formula  symmetry  case  functional  result  experiment
FeInSr₂Si₂  Pnma  -  PBE  a-axis lattice constant 8.379 angstrom; lattice parameter b 4.183 angstrom; c lattice constant 16.62 angstrom  -
Co₆WTi  P4/mmm  -  PBE  a-axis lattice constant 5.057 angstrom; c lattice constant 3.587 angstrom; density ρ 10.59 g/cm^3; average distance from each atom to its closest neighbor 2.522 angstrom; minimum first-shell coordination distance d_min of Ti 2.529 angstrom; largest Ti–ligand distance in the first coordination shell 2.539 angstrom  -
Ti₅ZrN₆  C2/m  (001) in-plane biaxial strain of +2%  r2SCAN  a-axis lattice constant 5.381 angstrom; lattice parameter b 9.325 angstrom; c lattice constant 5.219 angstrom; density ρ 5.598 g/cm^3; average distance from each atom to its closest neighbor 2.121 angstrom; minimum first-shell coordination distance d_min of N 2.091 angstrom  -
NbRuSr₂O₆  P4/mmm  (110) in-plane biaxial strain of +1.6%  PBE  a-axis lattice constant 4.040 angstrom; c lattice constant 8.101 angstrom; density ρ 5.845 g/cm^3; average distance from each atom to its closest neighbor 2.149 angstrom; minimum first-shell coordination distance d_min of Nb 1.980 angstrom; largest Nb–ligand distance in the first coordination shell 2.020 angstrom  -
TiHf₃C₄  Pmmm  (001) in-plane biaxial strain of -2%  PBEsol  a-axis lattice constant 3.145 angstrom; lattice parameter b 4.451 angstrom; c lattice constant 6.484 angstrom; density ρ 11.55 g/cm^3; average distance from each atom to its closest neighbor 2.223 angstrom; minimum first-shell coordination distance d_min of C 2.218 angstrom  -
TiBiRu2O6  R3  -  PBEsol  a-axis lattice constant 5.137 angstrom; c lattice constant 15.14 angstrom; density ρ 7.988 g/cm^3; average distance from each atom to its closest neighbor 2.008 angstrom; minimum first-shell coordination distance d_min of Bi 2.223 angstrom; largest Bi–ligand distance in the first coordination shell 2.223 angstrom  -
GeTaVS₆  -  2D sheet  LDA  a-axis lattice constant 5.892 angstrom; average distance from each atom to its closest neighbor 2.360 angstrom; thickness between the outermost atoms 2.741 angstrom; minimum first-shell coordination distance d_min of Ge 2.419 angstrom; largest Ge–ligand distance in the first coordination shell 2.419 angstrom  -
Ta₃Hf₄  Imm2  P = 6 GPa  LDA  a-axis lattice constant 2.826 angstrom; lattice parameter b 4.618 angstrom; c lattice constant 19.82 angstrom; density ρ 16.14 g/cm^3; average distance from each atom to its closest neighbor 2.780 angstrom; minimum first-shell coordination distance d_min of Hf 2.761 angstrom  -
In₂Sc₅N₇  C2/m  -  PBE  a-axis lattice constant 10.71 angstrom; lattice parameter b 3.236 angstrom; c lattice constant 9.732 angstrom; density ρ 5.471 g/cm^3; average distance from each atom to its closest neighbor 2.248 angstrom; β (conventional cell) 96.28 degrees  -
Na5F3Cl2  R-3m  at 3 GPa  r2SCAN  a-axis lattice constant 3.474 angstrom; c lattice constant 42.13 angstrom; density ρ 2.748 g/cm^3; average distance from each atom to its closest neighbor 2.397 angstrom; mean distance d_avg of the 6 nearest atoms from the Na site 2.457 angstrom  -
Ni₂LaP₂  I4/mmm  -  PBEsol  a-axis lattice constant 3.961 angstrom; c lattice constant 9.503 angstrom; density ρ 7.089 g/cm^3; average distance from each atom to its closest neighbor 2.439 angstrom  a = 4.014, c = 9.647 Å (room-temperature powder XRD)
Zn₄MgS₅  R3m  (0001) in-plane biaxial strain of +1%  LDA  a-axis lattice constant 3.824 angstrom; c lattice constant 46.25 angstrom; density ρ 3.795 g/cm^3; average distance from each atom to its closest neighbor 2.311 angstrom; minimum first-shell coordination distance d_min of S 2.298 angstrom; largest S–ligand distance in the first coordination shell 2.429 angstrom  -
SnPb₃Te₄  P4/mmm  (001) in-plane biaxial strain of +2.4%  PBE  a-axis lattice constant 4.725 angstrom; c lattice constant 13.07 angstrom; density ρ 7.120 g/cm^3; average distance from each atom to its closest neighbor 3.253 angstrom; minimum first-shell coordination distance d_min of Sn 3.226 angstrom; largest Sn–ligand distance in the first coordination shell 3.341 angstrom  -
YAlO₃ (yttrium orthoaluminate)  R3̄  P = 4 GPa  PBEsol  a-axis lattice constant 5.180 angstrom; c lattice constant 14.16 angstrom; density ρ 4.962 g/cm^3; average distance from each atom to its closest neighbor 1.956 angstrom; minimum first-shell coordination distance d_min of Y 2.153 angstrom; largest Y–ligand distance in the first coordination shell 2.352 angstrom  YAlO3 (perovskite, Pnma) at ambient pressure: density 5.37 g/cm³ (single crystal)
LaBa₂SbO₆  R3̄  (0001) in-plane biaxial strain of -2%  PBE  a-axis lattice constant 6.061 angstrom; c lattice constant 15.31 angstrom; density ρ 6.455 g/cm^3; average distance from each atom to its closest neighbor 2.194 angstrom; minimum first-shell coordination distance d_min of Ba 2.735 angstrom; largest Ba–ligand distance in the first coordination shell 2.735 angstrom  -
Hg₄MgS₅  I4̄  -  r2SCAN  a-axis lattice constant 9.290 angstrom; c lattice constant 5.879 angstrom; density ρ 6.461 g/cm^3; average distance from each atom to its closest neighbor 2.507 angstrom; minimum first-shell coordination distance d_min of S 2.449 angstrom; largest S–ligand distance in the first coordination shell 2.576 angstrom  -